Computed values

With r²SCAN, we obtain for bismuth at the tin position (Bi<sub>Sn</sub>) in ZnIn<sub>2</sub>SnO<sub>6</sub> [R3] (substitution level 1/7) an energy of substitution of 3.00 eV.
Calculations on a (100) slab of Y<sub>3</sub>Te<sub>2</sub>Se [I4/mmm] (t<sub>film</sub> = 8.4 Å) with DFT-LDA yield a computed bandgap energy of 0.00 eV.
With SevenNet-l3i5 (machine-learned potential), we obtain for a (110) slab of CrCoB [Fmmm] (t<sub>film</sub> = 3.5 Å) a surface formation energy of 2.82 J/m2.
With r²SCAN, we obtain for a (001) slab of LiUN<sub>2</sub> [I4<sub>1</sub>/amd] (t<sub>film</sub> = 11.0 Å) a largest local magnetic moment (spin contribution) of 1.096 Bohr magnetons.
With PET-OMat-S (machine-learned potential), we obtain for GaAlS<sub>3</sub> [R3c] an E<sub>form</sub> of -0.75 eV atom⁻¹.
With DD-r2SCANH, we obtain for hafnium at the copper position (Hf<sub>Cu</sub>) (site 1 of 2) in enargite-type copper thiophosphate (substitution level 1/12) (remark: doubtful) a computed max. energy gap near E<sub>F</sub> of 0.475 eV.
With r²SCAN, we obtain for HfVW2O10 [Cm] a volume of 13.3 Å3/atom.
With r2SCAN+SOC, we obtain for YbAgIn<sub>2</sub> [Cmcm] a near-Fermi-level density of states (DOS, window half-width ≈ 0.4 eV) of 2.666 states/eV per atom.
Calculations on MnCoRh<sub>2</sub>Al<sub>4</sub> [I4mm] with SOGGA (remark: doubtful: it includes the strain energy of another functional's geometry) yield an E<sub>form</sub> of -0.73 eV atom⁻¹.
Calculations on the neutral fluorine vacancy (V<sub>F</sub>) in NaBaGaF<sub>6</sub> [P312] (27-atom supercell, elemental reference states) with GGA-PBEsol yield an E<sub>form</sub> of 5.68 eV.
With v2-sregTM, we obtain for a (001) slab of MgScPt [Pnma] (t<sub>film</sub> = 16.5 Å) an E<sub>vac</sub> − E<sub>F</sub> of 3.46 eV.
With r²SCAN, we obtain for a (110) slab of Zr<sub>4</sub>TiN<sub>5</sub> [I4/m] (t<sub>film</sub> = 10.0 Å) a surface formation energy of 2.33 J/m2.
With HSE, we obtain for a (110) slab of IrGe [Pnma] (t<sub>film</sub> = 7.5 Å) an E<sub>vac</sub> − E<sub>F</sub> of 4.79 eV.
With r²SCAN, we obtain for bromine at the sulfur position (Br<sub>S</sub>) (site 1 of 2) in Sc<sub>4</sub>S<sub>3</sub> [Cmmm] (substitution level 1/12) a near-Fermi-level density of states (DOS, window half-width ≈ 0.4 eV) of 0.579 states/eV per atom.
With vdW-DF-C09, we obtain for La3ScI4Br4 [Cm] a volume of 33.7 Å3/atom.
With optB88-vdW, we obtain for Fe<sub>3</sub>Ge [Fm-3m] a near-Fermi-level density of states (DOS, window half-width ≈ 0.4 eV) of 0.934 states/eV per atom, a spin polarization near E<sub>F</sub> of -7.47 % and a largest local magnetic moment (spin contribution) of 2.536 Bohr magnetons. As measured, Fe3Ge (Pm-3m) has an ordered moment of 2.2 μB (for Fe, magnetization and Mossbauer spectroscopy).
Calculations on a 2D sheet of Hf<sub>3</sub>Zr<sub>2</sub>S<sub>4</sub>Se<sub>6</sub> [Cm] (2 layers thick) with r2SCAN+D3(BJ)+SOC yield a VBM depth below vacuum of 5.97 eV.
With PET-OMAD-S (machine-learned potential), we obtain for MgNb<sub>2</sub>C [Cm] a volume of 15.6 Å3/atom.
Calculations on boron at the carbon position (B<sub>C</sub>) (5-fold site) in monoclinic calcium carbide-III (substitution level 1/16) with r²SCAN yield a cell parameter a of 7.180 Å, a unit-cell parameter b of 3.869 Å, a c lattice constant of 7.372 Å, an average nearest-neighbor distance at the doped site of 1.362 Å and a relative change in volume per atom of 1.089 %.
With vdW-DF-cx, we obtain for orthorhombic RbLi2Br3 (rubidium lithium bromide) [Immm, no. 71] a volume of 27.9 Å3/atom.
Calculations on a 2D sheet of InGa<sub>2</sub>TeSe<sub>2</sub> [Cm] (1L nanosheet) with r2SCAN+D3(BJ) yield a mean nearest-neighbor separation of 2.530 Å, a thickness t measured between outermost atomic centres of 5.320 Å, a cell parameter a of 3.943 Å and a unit-cell parameter b of 20.46 Å.
With MACE-MPA-0 (machine-learned potential), we obtain for a neutral Ga vacancy (site 3 of 5) in InGa5P4As2 [Cm] (36-atom cell, from the pure elements) an E<sub>form</sub> of 2.55 eV.
With vdW-DF, we obtain for a (11-20) slab of YGaN<sub>2</sub> [P3m1] (t<sub>film</sub> = 5.3 Å) a VBM depth below vacuum of 3.63 eV.
Calculations on a (100) slab of Fr<sub>4</sub>RbBr<sub>5</sub> [Immm] (t<sub>film</sub> = 10.2 Å) with HISS (remark: doubtful: it includes the strain energy of another functional's geometry) yield a surface formation energy of 0.17 J/m2.